Simulation summary

trigonal Cu2GaAlO4 [P-3m1, #164], under biaxial strain of -1% in the (0001) plane by WC -> calculated Eg^dir 2.161 eV
cubic perovskite RbPbBr3, at 4 gigapascals by WC -> calculated Eg^dir 1.011 eV
CdF2 [P42/mnm] by PBE0@PBE -> calculated Eg^dir 5.653 eV; vs lab value: CdF2 (Fm-3m): smallest direct gap = 8.7 eV
MgZn3SeTe3 [P3m1], at 3 GPa by HSE03 -> calculated Eg^dir 1.401 eV
orthorhombic HfZrTi2O8 [Imm2, #44], under biaxial strain of +1.6% in the (001) plane by r2SCANh -> calculated Eg^dir 3.855 eV
InSe, ultrathin sheet by GGA-PBEsol -> calculated Eg^dir 1.722 eV
trigonal RbCsGeF6 [P3m1, #156] by HSE06@PBE -> calculated Eg^dir 8.103 eV
orthorhombic Ga2PAs [Cmm2, #35], uniaxial strain ∥ [100]: -1% by GLLB-SC -> calculated Eg^dir 1.930 eV; vs lab value: GaP0.5As0.5 (alloy, F-43m): smallest direct gap = 2.04 eV (polycrystal, 1e+17 carriers per cm³, 300 K, electroreflectance)
tetragonal NaLiH2 [P4/mmm, #123], +2% biaxial strain in (001), no Poisson relaxation by GW (G0W0 from PBE) -> calculated Eg^dir 5.940 eV
tetragonal KLaInTaO6 [P4mm, #99] by HSEsol -> calculated Eg^dir 3.659 eV
Pb2SSe, ultrathin sheet by PBE0@PBE -> calculated Eg^dir 2.328 eV
monoclinic Hf2ZrTiO8 [Cm, #8], at 2 gigapascals by GGA-PBE -> calculated Eg^dir 3.152 eV
monoclinic SnSi5 [C2/m, #12] by DFT-LDA (remark: doubtful: the gap is so narrow that the bands may be crossed or inverted) -> calculated Eg^dir 0.449 eV
rhombohedral Ge2As2STe4 [R3m, #160], under biaxial strain of +1% in the (0001) plane by HSE06 hybrid DFT -> calculated Eg^dir 0.671 eV
In6AlGaSe8 [Amm2] by HSE06@PBE -> calculated Eg^dir 0.949 eV
orthorhombic Ge2N2O [Imm2, #44] by DFT-LDA -> calculated Eg^dir 3.207 eV